First-principles data

zinc-blende aluminum nitride by N12 → volume 10.1 Å³ per atom [lab value: AlN (P63mc): volume = 10.43 Å³/atom (diffraction)]
Al₅P₃O₃ (Pmm2, #25) by SCAN → volume 17.8 Å³ per atom